Experimentally, Pt3Bi2S2 (I213) has a volume of 21.25 Å³/atom (diffraction). According to DFT-r2SCAN, Pt$_3$Bi$_2$S$_2$ [#199] has a volume of 21.9 A^3/atom.
At the DFT-PBE level, Ti5Nb2In2B10 [P-6m2] (no spin) shows a volume of 11.1 A^3/atom.
According to DFT-r2SCAN, BaSc$_2$O$_4$ [#15] has a density ρ of 4.94 g/cm3, an E$_{hull}$ (compound itself excluded from the hull) of -1 meV per atom and an E$_{coh}$ of 6.67 eV/atom.
According to DFT-r2SCAN, CeNi$_5$P$_3$ [#63] has a density ρ of 7.39 g/cm3, an E$_{hull}$ (compound itself excluded from the hull) of -46 meV per atom, an E$_{coh}$ of 5.01 eV/atom and a total DOS at the Fermi energy of 0.64 per eV per atom.